DFT results

Calculations on half-Heusler ZrCoSb (space group F-43m) with r2SCAN yield a calculated energy gap of 1.22 eV.
With HSE06, we obtain for LiYMgMoN₄ (space group Pc) a calculated energy gap of 3.62 eV.
Calculations on Hf₄Ru₇As₆ (space group Im-3m) with r2SCAN yield a shear elastic modulus of 91 GPa and a Young's modulus of 240 GPa.
Calculations on ScAsO₄ (space group Cmcm) with HSE06 yield a calculated direct band gap of 5.19 eV.
Calculations on the (100) MgIn surface (space group I4₁/a) with r2SCAN yield a work function φ of 3.90 eV.
With r2SCAN, Reuss's bound at 300 K, we obtain for ScVCrSn (space group F-43m) a Reuss bulk modulus K_R at 300 K (r2SCAN) of 90.3 GPa.
Calculations on Sc₄Zr₅ (space group P6/mmm) with r2SCAN yield a largest local moment of 0.20 μB, a μ_0M of 0.00 T, an unsigned degree of spin polarisation at E_F of 0.00 % and an energetic preference for ferromagnetism over the lowest-lying alternative ordering of -15 meV per magnetic atom.
Calculations on CsMnCrF₇ (space group C2) with r2SCAN+U yield an E_f of -2.98 eV atom⁻¹.
Calculations on MgSi(BO₃)F₃ (space group R3) with HSE06 yield a calculated direct band gap of 8.94 eV.
With derived from AMSET without the carriers' screening of phonons (r2SCAN's bands fitted to HSE06's, with spin-orbit coupling), and from the phonons' Boltzmann equation (r2SCAN+rVV10), we obtain for CdSbAs (space group I2₁2₁2₁) (temperature: 300) a ZT_max (p-type, T = 600 K, κ_ph scaled from 300 K) of 0.41.
Calculations on CsCuO (space group I4/mmm) with r2SCAN+U yield a net magnetic moment μ of 0.00 Bohr magnetons per atom.
Calculations on CaV₆O₁₆ (space group Pm) (temperature: 300) with r2SCAN yield a lattice thermal conductivity along the most conductive direction at 300 K (BTE, r2SCAN) of 6.80 W m-1 K-1, a lattice contribution to the thermal conductivity at 300 K (directional average, single isotope per element, r2SCAN + BTE) of 3.24 W m-1 K-1, a 4-phonon to total scattering rate ratio for heat-carrying modes (phonon BTE, r2SCAN, 300 K) of 12.2 %, a MFP below which phonons contribute 50% of κ_lat at 300 K (r²SCAN, BTE) of 11.7 nm, a r2SCAN phonon thermal conductivity in the a direction at 300 K from Boltzmann transport theory of 1.33 W m-1 K-1 and a lattice thermal conductivity along the b axis at 300 K (BTE, r2SCAN) of 6.80 W m-1 K-1.
With r2SCANh, we obtain for RbHg2GaO4 (space group P42/n) a calculated energy gap of 3.16 eV.
Calculations on BeSc₄SiS₃ (space group P3m1) with r2SCAN yield a bulk modulus B of 103 GPa.
Calculations on TiNbS₃ (space group P3m1) with r2SCAN, from the Fermi surface yield a mean plasma frequency of 1.44 eV.
With LDA, we obtain for Th₂AsI₂ (space group R-3m) a bulk modulus B of 31 GPa.
With r2SCAN, we obtain for HfTa2Nb5 (space group R3m) a ρ_calc of 11.29 g/cm^3, a decomposition energy (negative if stable) of 29 meV per atom, an E_coh of 6.78 eV atom⁻¹ and a density of states at the Fermi level of 1.27 per eV per atom.
With r2SCAN, we obtain for FeCo₄Si (space group P3m1) a largest local moment of 3.02 μB, a μ_0M of 1.71 T, an unsigned degree of spin polarisation at E_F of 57 % and an energetic preference for ferromagnetism over the lowest-lying alternative ordering of 90 meV per magnetic atom.
Calculations on YI₃ (space group R-3c) with r2SCAN with the gap of HSE06, with independent particles yield a max. principal RI (λ = 450 nm) of 2.37.
With HSE06 with spin-orbit coupling where it matters, at 300 K, we obtain for HgGa₂Si₆Se₂ (space group P-3m1) an electron density-of-states effective mass (HSE06) of 1.89 mₑ.
Calculations on Pt₂ZnGa₂Ge (space group Pnma) with r2SCAN yield a width of the hyperbolic energy window of 0.00 eV, a chroma of 27, a lightness L* of 87, an a* (+ red, − green) of 0.00, a b* of 27 and a lowest principal plasma energy of 6.68 eV.
With Boltzmann equation in PET-MAD, on a structure that the potential relaxed and DFT didn't, we obtain for GaIrTeO6 (space group P42nm) (temperature: 300) a coherence fraction κ_C/κ_L at 300 K (MLIP, BTE) of 2.23 %, a proportion of heat-carrying phonon scattering due to 4-phonon interactions at 300 K (Peierls-Boltzmann equation, machine-learning force field) of 5.4 %, a phonon MFP at 50% of cumulative κ_L at 300 K from the Boltzmann transport equation with an MLIP of 53.6 nm, a lattice contribution to the a-axis thermal conductivity at 300 K (MLFF + BTE) of 15.36 W m-1 K-1, a κ_lat along the b axis at 300 K from the phonon Boltzmann equation with a machine-learned potential of 15.36 W m-1 K-1 and a c-axis κ_lat at 300 K from Boltzmann transport with a machine-learned force field of 17.93 W m-1 K-1.
With r2SCAN+rVV10, we obtain for Rb₁₂Ag₃O₅ (space group P321) an absolute reflectance anisotropy between polarizations at 633 nm of 8 points.
With phonons alone in r2SCAN, at 300 K, we obtain for LiMgCoNiGe2 (space group P4mm) an electron mean free path λ at 300 K (r2SCAN) of 5.0 nm.
With DD-r2SCANH with spin-orbit coupling, we obtain for Hg₃Te₂I₂ (space group C2) a calculated energy gap of 1.71 eV. In experiments on Hg3Te2I2 (C2/c), the band gap is 1.93 eV.
Calculations on MoSe₂ (space group P-6m2) with HSE06 yield a calculated energy gap of 1.41 eV. When MoSe2 (P-6m2) is measured, the optical gap is 1.55 eV (film, 1 layer, photoluminescence peak).
Calculations on ZnInN₂ (space group I-42d) with G0W0 from r2SCAN yield a reduction in band dispersion at E_F by G₀W₀ corrections to r²SCAN of 7 %, an occupied bandwidth from G₀W₀ on top of r²SCAN of 6.35 eV and a quasiparticle renormalization factor Z at E_F from G₀W₀ on top of r²SCAN of 0.60.
With strained cells' stresses (r2SCAN), we obtain for In₂S₃ (space group P3₁12) (temperature: 300, bands: hse06, carriers: electrons, doping: 19) a P-wave modulus M as provided to AMSET of 90 GPa.
With a learned potential, on a structure that the potential relaxed and DFT didn't, we obtain for Y2WO6 (space group P212121) a volume of the MLFF-optimized structure without DFT optimization of 13.24 Å3/atom, a MLFF formation energy E_form of the MLFF-optimised structure without DFT re-optimisation of -3.330 eV atom⁻¹ and a MLP-predicted formation energy with respect to competing phases for a structure relaxed by the MLP only, without DFT of 24 meV per atom. Experiment gives Y2WO6 (P2/c) a formation enthalpy of -2929 kJ/mol, or -3.373 eV/atom.
Calculations on Mg₄NiO₅ (space group R-3m) (temperature: 300) with r2SCAN+U yield a relative weight of four-phonon processes in the scattering of heat-conducting phonons at 300 K (r2SCAN+U Boltzmann transport) of 8.0 %, a MFP above which phonons contribute half of κ_L at 300 K from the Boltzmann transport equation with r²SCAN+U of 18.1 nm and a r2SCAN+U isotope effect P = κ_pure/κ_nat − 1 on the lattice thermal conductivity at 300 K of 9.1 %.
With r2SCAN, we obtain for Sc₄O₃ (space group Pm-3m) a shear elastic modulus of 62 GPa and a Young's modulus of 163 GPa.
With HSE06, on the structure from r2SCAN, we obtain for TiNbVO₆ (space group Cm) a high-frequency dielectric constant of 5.74.